| Crystal | Space group | System | Method | Remark | Result | experiment |
|---|---|---|---|---|---|---|
| NiMgY₂O₆ | P2₁/c | - | r²SCAN | - | crystallographic density Dx 5.56 g/cm³; energy relative to the most stable decomposition products -15 meV/atom; cohesive energy (E_coh) 6.01 eV/atom | - |
| Rh₂KRb₂I₉(101̄0) surface | P3̄m1 | against: TiO2 | HSE06, as a correction to r²SCAN+rVV10 | about 0.5 eV more on a face of like energy; the crystal distorts in a learned potential | HSE06 ionization potential 5.72 eV; depth of the HSE06 conduction band minimum below the vacuum level 4.09 eV | - |
| SrO (strontium oxide) | P6₃/mmc | - | r²SCAN | - | formation energy per atom -2.83 eV/atom | SrO (NaCl type, Fm-3m): formation enthalpy = -592 kJ/mol (298 K) |
| AlRbTe₂(110) surface | I4/mcm | against: water | band alignment in G0W0 (on r²SCAN's bands) | - | G₀W₀ band-edge margin for HER at pH 7 3.08 eV; O₂/H₂O redox energy at pH 7 relative to the G0W0 quasiparticle VBM -0.90 eV; limiting overpotential available for photocatalytic splitting of neutral water from G_0W_0 band edges -0.90 eV | - |
| La2WO6 | I41/acd | - | r²SCAN | - | atomic volume 15.0 Å³ per atom | La2WO6 (Pmn21): volume = 15.04 Å³/atom (298 K, diffraction) |
| TiO2 | C2/m | - | r²SCAN | - | formation energy per atom -3.30 eV/atom | TiO2 (phase not stated): formation enthalpy = -939.7 kJ/mol (298.15 K) |
| Nb₄LaS₈ | P6₃/mmc | - | r²SCAN | - | crystallographic density Dx 4.45 g/cm³; energy relative to the most stable decomposition products -9 meV/atom; cohesive energy (E_coh) 5.67 eV/atom; density of states at the Fermi level 0.31 per eV per atom | - |
| RbSiF₅ | R3m | - | r²SCAN+rVV10 | - | magnetic moment 0.00 μB per atom | - |
| Bi₂RuSr₇ | Cmc2₁ | - | r²SCAN+rVV10 | - | formation energy per atom -0.41 eV/atom | - |
| Nb₈Al₇MnO₃₁F(100) surface | P1 | - | r²SCAN | - | γ_surf 1.00 J/m^2 | - |
| Lu3YO6 | Ia-3 | - | r²SCAN | - | atomic volume 14.1 Å³ per atom | - |
| Sr₂ZnGe₃P₆O₂₄ | P1 | - | r²SCAN | - | crystallographic density Dx 3.86 g/cm³; energy relative to the most stable decomposition products 37 meV/atom; cohesive energy (E_coh) 5.30 eV/atom | - |
| AlFe₄Ti₂Sb(113) surface | P4/mmm | spin polarisation off | r²SCAN | - | γ_surf 2.76 J/m^2 | - |
| ordered Rb₂Se₀.₅S₀.₅ | P4/mmm | - | rev-vdW-DF2 | - | formation energy per atom -1.09 eV/atom | - |
| Al₂Ga₂GeSb₂Te | P222 | - | r²SCAN+rVV10 | - | crystallographic density Dx 4.79 g/cm³; cohesive energy (E_coh) 3.44 eV/atom | - |
| Al₂Cu₂Te₃Se | Pmn2₁ | - | r²SCAN+rVV10 | - | formation energy per atom -0.46 eV/atom | - |
| AlPaS4 | I41/amd | - | HSE06 | - | calculated direct band gap 2.10 eV | - |
| HfLa₂O₅ | Pnma | - | r²SCAN | - | crystallographic density Dx 6.79 g/cm³; energy relative to the most stable decomposition products 33 meV/atom; cohesive energy (E_coh) 7.33 eV/atom | - |
| Re₂Sc₅O₁₂ | C2/m | - | r²SCAN | - | G 49 GPa; Young's modulus (Y) 133 GPa | - |
| CaNi4As2 | P42/mnm | - | r²SCAN | - | calculated band gap 0.00 eV | - |
| ordered ZnSe₀.₈₇₅S₀.₁₂₅ | F4̄3m | - | r²SCAN | - | G 31 GPa; Young's modulus (Y) 80 GPa | - |
| NaMg2Hf2Ta | P-6m2 | - | r²SCAN | - | atomic volume 22.7 Å³ per atom | - |
| SnTiZn₂N₄ | Pmn2₁ | - | r²SCAN+rVV10 | - | formation energy per atom -0.61 eV/atom | - |
| corundum-type Ta₂Mg₄O₉ | P3̄c1 | - | HSE06 | - | calculated direct band gap 5.97 eV | - |
| In₂Tl₂PtPd₃Ba₂(113̄) surface | C2 | - | r²SCAN | - | γ_surf 0.74 J/m^2 | - |
| GdTiTaO₆ (gadolinium titanium tantalate) | P2₁/c | - | r²SCAN | - | K0 190 GPa | - |
| ordered Ge₀.₁₂₅Si₀.₈₇₅C | R3m | - | HSE06 | - | calculated band gap 2.49 eV | - |
| VTa₃P₄ | P6₃/mmc | - | r²SCAN | - | formation energy per atom -0.99 eV/atom | - |
| Si₃₃C₃₁(010) surface | Pm | - | r²SCAN | - | γ_surf 2.49 J/m^2 | - |
| CdIn2GeN4 | Pmn21 | - | r²SCAN+rVV10 | - | magnetic moment 0.00 μB per atom | - |
| As₂S₃ (arsenic trisulfide) | P6₃cm | - | r²SCAN+rVV10, without spin-orbit coupling, over all directions | - | electron effective mass 0.97 mₑ | - |
| SnNF | P3̄m1 | - | vdW-DF-cx | - | crystallographic density Dx 5.08 g/cm³ | - |